DFT results

At the PBE+U level, an Al_Mg center in ZnMgO2 [P-4m2] (1 in 8) shows a calculated widest band gap in the vicinity of the Fermi level of 2.062 eV and a calculated E_LUMO − E_HOMO of 0.000 eV. In the lab, ZnMgO2 (alloy, P63mc) shows a band gap of 4.5 eV (film).

At the hybrid DFT (HSE06) level, TiZr2HfO8 [Pm] shows a calculated widest band gap in the vicinity of the Fermi level of 3.923 eV and a calculated E_LUMO − E_HOMO of 3.923 eV.

According to DFT (PBEsol), an Al_Cd center (site 2 of 4) in ZnCd4S3Se2 [R3m] (25% Al) has a calculated widest band gap in the vicinity of the Fermi level of 0.222 eV and a calculated E_LUMO − E_HOMO of 0.000 eV.

At the HSE06@PBE level, AlN (under -1.5% of biaxial strain in the (0001) plane) shows a calculated widest band gap in the vicinity of the Fermi level of 5.717 eV and a calculated E_LUMO − E_HOMO of 5.717 eV. When unstrained AlN (wurtzite, P63mc) is measured, the band gap is 6.23 eV (direct).

At the DFT (PBE) level, B substituting for Si in Hf2SnSiO8 [I-4m2] (1 in 4) (remark: doubtful: the moment doesn't fit the electron count, so bands are partly filled on this k-mesh) shows a calculated widest band gap in the vicinity of the Fermi level of 3.087 eV and a calculated E_LUMO − E_HOMO of 0.000 eV.

According to HSE06@PBE, a V_F[0] center in ReO3-type AlF3 (32-atom cell) has a calculated widest band gap in the vicinity of the Fermi level of 6.213 eV, a calculated E_LUMO − E_HOMO of 2.243 eV, a total magnetic moment per cell of 1 Bohr magnetons and a largest local magnetic moment (spin contribution) of 0.096 Bohr magnetons. Measurements on undoped AlF3 (R-3c) find a band gap of 11.0 eV (approximate value).

According to PBE0@PBE, a neutral O interstitial in ZnAl2S4 [Fd-3m] (28-atom cell) has a calculated widest band gap in the vicinity of the Fermi level of 3.616 eV and a calculated E_LUMO − E_HOMO of 3.616 eV. In experiments on undoped ZnAl2S4 (spinel, Fd-3m), the band gap is 3.42 eV.

According to PBE+D3(BJ), a neutral In interstitial in In3GaSe2S2 [P3m1] (32-atom cell) has a calculated widest band gap in the vicinity of the Fermi level of 0.658 eV and a calculated E_LUMO − E_HOMO of 0.000 eV.

At the DFT (r2SCAN) level, a Cd_Ga center in GaScIn2O6 [R3] (1 in 4) shows a calculated widest band gap in the vicinity of the Fermi level of 2.568 eV and a calculated E_LUMO − E_HOMO of 0.000 eV.

At the hybrid DFT (HSE06) level, an Ar_i[0] center in wurtzite InAs (36-atom cell) shows a calculated widest band gap in the vicinity of the Fermi level of 0.559 eV and a calculated E_LUMO − E_HOMO of 0.559 eV. In experiments on InAs (wurtzite, P63mc), the band gap is 0.44 eV (nanostructure, 300 K, polarized photocurrent spectroscopy).

At the PBE0 level, an O_F center in Cs4HFI2 [Cmmm] (1 in 4) (remark: doubtful) shows a calculated widest band gap in the vicinity of the Fermi level of 3.190 eV.

According to HSE06@PBE, an As_P center in GaP (1 in 16) has a calculated widest band gap in the vicinity of the Fermi level of 2.174 eV and a calculated E_LUMO − E_HOMO of 2.174 eV. Experiment gives undoped GaP (zincblende, F-43m) a band gap of 2.27 eV (300 K, indirect).